Task: estimate the r2SCAN meta-GGA result for Ca2Y2AgAuTe6 (space group Amm2) (-2% biaxial strain in the (001) plane).
Answer: lowest ω_opt(Γ) (< 0 if imaginary) 13.78 cm-1

Q: What does r²SCAN+D3(BJ) give for YScCu2O4 (space group P-3m1, no. 164)?
A: The formation energy is -2.56 eV per atom.

Q: What does PET-OMAD-S (machine-learned potential) give for Zr4V2CN5 (space group P3m1, no. 156)?
A: The bulk modulus B0 is 242 GPa.

Q: What does vdW-DF-cx give for TiMoRu6 (space group P4/mmm, no. 123) (remark: doubtful: it includes the strain energy of another functional's geometry)?
A: The formation energy is -0.09 eV per atom.

Q: What does HSE06 hybrid DFT give for TaWRu4Pt2 (space group I4/mmm, no. 139)?
A: The lowest ω_opt(Γ) (< 0 if imaginary) is -25.28 cm-1.

Task: estimate the MS1 result for RuPdNi2Ge2 (space group P4mm, no. 99).
Answer: volume 12.9 Å³ per atom

Task: estimate the r2SCAN meta-GGA result for ScAl2N3 (space group P-6m2, no. 187) (-0.75% strain applied along the [1-100] axis).
Answer: lowest ω_opt(Γ) (< 0 if imaginary) 116.9 cm-1

Task: estimate the GGA-PBEsol result for TiSiC2 (space group P63mc, no. 186) ((10-10)-plane biaxial strain: -1.5%).
Answer: elastic strain energy 5.556 meV atom⁻¹ and average of the two in-plane principal stresses (tension taken as positive) -5.036 GPa

Q: What does r²SCAN+SOC give for BaZn3Al4 (space group P4/mmm, no. 123)?
A: The electronic DOS in a window of about ±0.2 eV centered on the Fermi energy is 0.317 states/eV per atom.

Task: estimate the r2SCAN meta-GGA result for NbWMoSi6 (space group Fmm2, no. 42).
Answer: mass density 7.247 g cm⁻³, ⟨dNN⟩ 2.617 Å, unit-cell edge length a 4.568 Å, unit-cell parameter b 7.927 Å, unit-cell parameter c 13.70 Å and average of the 10 shortest interatomic distances from the Nb site 2.642 Å

Task: estimate the r2SCAN meta-GGA result for body-centered cubic Sr.
Answer: electronic DOS in a window of about ±0.2 eV centered on the Fermi energy 1.618 states/eV per atom, ⟨vF⟩ 2.966 10⁵ m/s, GH 4.15 GPa, VRH Young's modulus 11.03 GPa, ΔE vs. FCC 7.18 meV atom⁻¹ and Hill-averaged Poisson ratio 0.328
Experiment gives Sr (Fm-3m) a shear modulus of 6.03 GPa. Experiment gives Sr (α (A1), Fm-3m) a Young's modulus of 15.7 GPa (298 K) and a Poisson's ratio of 0.28 (298 K).

Task: estimate the r²SCAN+SOC result for α-WC ((11-20)-plane biaxial strain: -3%).
Answer: volume 10.0 Å³ per atom
As measured, unstrained WC (P-6m2) has a volume of 10.38 Å³/atom (diffraction).

Task: estimate the rVV10 result for PdNb2S4Se2 (space group C2/m, no. 12) (+0.5% strain applied along the [010] axis).
Answer: volume 21.0 Å³ per atom

Task: estimate the PET-OMAD-S+D3(BJ) (machine-learned potential) result for Pb2CdI6 (space group P-31m, no. 162) ((0001)-plane biaxial strain: -2.25%).
Answer: lowest ω_opt(Γ) (< 0 if imaginary) 14.01 cm-1

Q: What does HSE06 hybrid DFT give for Cs2PtCl2Br2 (space group Pmm2, no. 25) ((001)-plane biaxial strain: -3%)?
A: The volume is 39.4 Å³ per atom.

Task: estimate the GGA-PBEsol result for BaMgAl (space group I4/mmm, no. 139) (-2% strain applied along the [110] axis).
Answer: lowest ω_opt(Γ) (< 0 if imaginary) 67.07 cm-1

Task: estimate the r²SCAN+D3(BJ) result for Zr3S3Se2Te (space group R3, no. 146) (remark: without LO-TO splitting).
Answer: maximum zone-center phonon frequency (no LO-TO splitting) 306 cm-1

Task: estimate the r2SCAN meta-GGA result for Ta4NiIr7 (space group C2/m).
Answer: volume 15.0 Å³ per atom

Q: What does PET-OMAD-S (machine-learned potential) give for ordered Ba0.5Sr0.5GaSi (space group Pmm2, no. 25)?
A: The maximum zone-centre phonon frequency ω_max of the modelled cell is 354.8 cm-1 and the SrGaSi–BaGaSi mixing energy (P-6m2 endmembers as reference) is 5.926 meV atom⁻¹.

Task: estimate the r2SCAN meta-GGA result for chalcopyrite AgAlSe2.
Answer: volume 24.6 Å³ per atom
In the lab, it shows a volume of 23.83 Å³/atom (diffraction).

Task: estimate the HSE06 hybrid DFT result for ScGe2SbSe5 (space group P3m1).
Answer: electronic DOS in a window of about ±0.2 eV centered on the Fermi energy 0.114 states/eV per atom

Q: What does DFT-LDA give for rock-salt SrO (space group Fm-3m)?
A: The εs is 18.0.
When it is measured, the static permittivity is 13.3 (cubic).

Task: estimate the HSE06 hybrid DFT result for Cd2ZnSeSTe (space group C2, no. 5).
Answer: formation energy -0.71 eV per atom

Q: What does r²SCAN+rVV10 give for Ge4S7O (space group Cm)?
A: The volume is 19.0 Å³ per atom.

Q: What does r²SCAN+D3(BJ) give for Hf3SSe4Te (space group P3m1) (+1% uniaxial strain along [11-20]) (remark: without LO-TO splitting)?
A: The maximum zone-center phonon frequency (no LO-TO splitting) is 296 cm-1.

Task: estimate the DFT-LDA result for NiCu (space group I41/amd) (on the lattice of AuCu).
Answer: electronic DOS in a window of about ±0.2 eV centered on the Fermi energy 1.696 states/eV per atom, ⟨vF⟩ 1.653 10⁵ m/s, spin polarization P close to the Fermi level -66.21 % and maximum site-projected spin moment 0.409 Bohr magnetons

Task: estimate the DFT-LDA result for La2IrTe (space group R-3m).
Answer: electronic DOS in a window of about ±0.2 eV centered on the Fermi energy 0.603 states/eV per atom and ⟨vF⟩ 4.522 10⁵ m/s

Task: estimate the evGW0@r²SCAN result for Sr2Sc2O5 (space group C2/m, no. 12) (at p = 2.5 GPa).
Answer: calculated Eg 5.50 eV

Task: estimate the RPA@r²SCAN result for Ta3In (space group P4/mmm, no. 123).
Answer: formation energy 0.01 eV per atom

Q: What does r2SCAN meta-GGA give for Li2Ag2TiSe4 (space group C222, no. 21)?
A: The lowest ω_opt(Γ) (< 0 if imaginary) is -149.1 cm-1, the mean clamped-ion dielectric constant is 5.218 and the static refractive index n(0) averaged over directions is 2.284.

Task: estimate the GGA-PBEsol result for Zr2GaN (space group R-3m).
Answer: electronic DOS in a window of about ±0.2 eV centered on the Fermi energy 0.386 states/eV per atom, ⟨vF⟩ 4.510 10⁵ m/s, GH 83.70 GPa, VRH Young's modulus 212.6 GPa, stiffness matrix element C11 284.2 GPa and stiffness matrix element C12 75.39 GPa

Q: What does AM05 give for TiCrNiAl (space group F-43m, no. 216) (+2.4% strain applied along the [001] axis)?
A: The electronic DOS in a window of about ±0.2 eV centered on the Fermi energy is 1.471 states/eV per atom, the ⟨vF⟩ is 1.242 10⁵ m/s, the spin polarization P close to the Fermi level is -74.92 %, the maximum site-projected spin moment is 1.048 Bohr magnetons, the elastic strain energy is 1.906 meV atom⁻¹ and the uniaxial tensile stress (negative in compression) is 1.878 GPa.